When SnSi₃ in P3m1 is calculated with rSCAN (remark: without LO-TO splitting), the ω_max(Γ) is 467 cm-1.
When Mg₂Cd₂Zn₃Se₇ in R3m is calculated with RPBE (remark: without LO-TO splitting), the ω_max(Γ) is 308 cm-1.
When WTiCAl in R3m is calculated with GGA-PBE (remark: without LO-TO splitting), the ω_max(Γ) is 694 cm-1.
When Hg₂STe in P4/mmm (on the lattice of Eu2STe) is calculated with CHGNet 0.3.0 (machine-learned potential) (remark: without LO-TO splitting), the ω_max(Γ) is 50 cm-1.
When rock-salt scandium nitride is calculated with GGA-PBE (remark: without LO-TO splitting), the ω_max(Γ) is 283 cm-1. Experiment gives ScN (Fm-3m) a highest zone-centre phonon of 340.7 cm⁻¹ (film, spectroscopic ellipsometry).
We ran PET-OMat-S (machine-learned potential) on ScInAlN3 in P3m1 (remark: without LO-TO splitting) and found that its ω_max(Γ) is 664 cm-1.
We ran SevenNet-l3i5 (machine-learned potential) on Hf3Zr2C4N in R3m (remark: without LO-TO splitting) and found that its ω_max(Γ) is 661 cm-1.
When InY₆Li in P6̄m2 is calculated with GGA-PBE (remark: without LO-TO splitting), the ω_max(Γ) is 293 cm-1.
We ran GFN1-xTB (tight binding) on α-tin in Fd3̄m (+0.8% uniaxial strain along [001]) (remark: without LO-TO splitting) and found that its ω_max(Γ) is 215 cm-1. As measured, Sn (diamond cubic (alpha-Sn), Fd-3m) has a highest zone-centre phonon of 198 cm⁻¹ (film, 300 K, Raman spectroscopy).
We ran CHGNet 0.3.0 (machine-learned potential) on In₂AlAs₂Sb in Imm2 (-1% uniaxial strain along [001]) (remark: without LO-TO splitting) and found that its ω_max(Γ) is 258 cm-1.
When In₂Ga₂N₃As in Pmm2 is calculated with PET-MAD-S 1.6 (machine-learned potential) (remark: without LO-TO splitting), the ω_max(Γ) is 548 cm-1.
We ran GGA-PBEsol on GeHf2N4 in Pm (remark: without LO-TO splitting) and found that its ω_max(Γ) is 873 cm-1.
When wurtzite zinc sulfide in P6₃mc (-1.5% biaxial strain in the (0001) plane, other dimensions held) is calculated with GGA-PBE (remark: without LO-TO splitting), the ω_max(Γ) is 333 cm-1. As measured, unstrained ZnS (F-43m) has a highest zone-centre phonon of 277.5 cm⁻¹ (16 K, Raman scattering).
We ran r²SCAN on half-Heusler ZrPtSn (remark: without LO-TO splitting) and found that its ω_max(Γ) is 191 cm-1.
We ran PET-OMat-S (machine-learned potential) on PbCdSeTe in R3m (+0.8% uniaxial strain along [0001]) (remark: without LO-TO splitting) and found that its ω_max(Γ) is 125 cm-1.
When Li2O in Pn-3m is calculated with r²SCAN (remark: without LO-TO splitting), the ω_max(Γ) is 752 cm-1. As measured, Li2O (antifluorite, Fm-3m) has a highest zone-centre phonon of 520 cm⁻¹ (powder, Raman spectroscopy).
We ran SevenNet-l3i5 (machine-learned potential) on Hg₂Zn₅S₆Se in R3m (remark: without LO-TO splitting) and found that its ω_max(Γ) is 316 cm-1.
When elpasolite cesium sodium yttrium chloride is calculated with GGA-PBEsol (remark: without LO-TO splitting), the ω_max(Γ) is 283 cm-1. In experiments on it, the highest zone-centre phonon is 285 cm⁻¹ (Raman spectroscopy).
We ran PET-OMat-S (machine-learned potential) on HfCd2 in Fd-3m (remark: without LO-TO splitting) and found that its ω_max(Γ) is 245 cm-1.
When Mg₂CdZnO₄ in P4/mmm (-1.5% biaxial strain in the (100) plane) is calculated with PW91 (remark: without LO-TO splitting), the ω_max(Γ) is 588 cm-1.
We ran PET-OMat-S+D3(BJ) (machine-learned potential) on Mo₄SSe₄Te₃ in P3m1 (+2% biaxial strain in the (0001) plane) (remark: without LO-TO splitting) and found that its ω_max(Γ) is 408 cm-1.
When HfO2 in P42/nmc is calculated with CHGNet 0.3.0 (machine-learned potential) (remark: without LO-TO splitting), the ω_max(Γ) is 654 cm-1. In the lab, HfO2 (P21/c) shows a highest zone-centre phonon of 773 cm⁻¹ (Raman scattering).
When wurtzite indium arsenide in P6₃mc (-3% biaxial strain in the (0001) plane, other dimensions held) is calculated with GGA-PBEsol (remark: without LO-TO splitting), the ω_max(Γ) is 228 cm-1. Measurements on InAs (P63mc) find a highest zone-centre phonon of 217.2 cm⁻¹ (nanostructure, 78 K, Raman scattering).
We ran rev-vdW-DF2 on HfSSe in P3m1 (remark: without LO-TO splitting) and found that its ω_max(Γ) is 299 cm-1.
When tin monoxide (SnO) in Pmn2₁ (+1.5% shear strain between [001] and [100]) is calculated with PBE+D3(BJ) (remark: without LO-TO splitting), the ω_max(Γ) is 463 cm-1.
When RuPdTiSi₆ in P3m1 is calculated with MACE-MPA-0 (machine-learned potential) (remark: without LO-TO splitting), the ω_max(Γ) is 349 cm-1.
When In₄Sb₃P in P4̄3m (-1.5% uniaxial strain along [110]) is calculated with MACE-MPA-0+D3(BJ) (machine-learned potential) (remark: without LO-TO splitting), the ω_max(Γ) is 292 cm-1.
We ran PBEsol+D3 on a free-standing 2D crystal of indium monosulfide (InS) (remark: without LO-TO splitting) and found that its ω_max(Γ) is 296 cm-1.
When Ti₃MoSi₃Ge in Pm is calculated with PET-MAD-S 1.6 (machine-learned potential) (remark: without LO-TO splitting), the ω_max(Γ) is 445 cm-1.
When Ge₇Si in P3m1 (-0.75% uniaxial strain along [11-20]) is calculated with GGA-PBEsol (remark: without LO-TO splitting), the ω_max(Γ) is 388 cm-1.
When Ca₂AgO₆I in Fm3̄m is calculated with MACE-MPA-0 (machine-learned potential) (remark: without LO-TO splitting), the ω_max(Γ) is 671 cm-1.
When In₂Ga₃As₅ in C2 is calculated with GGA-PBE (remark: without LO-TO splitting), the ω_max(Γ) is 241 cm-1. In the lab, In0.4Ga0.6As (alloy, F-43m) shows a highest zone-centre phonon of 260 cm⁻¹ (far-infrared reflectivity).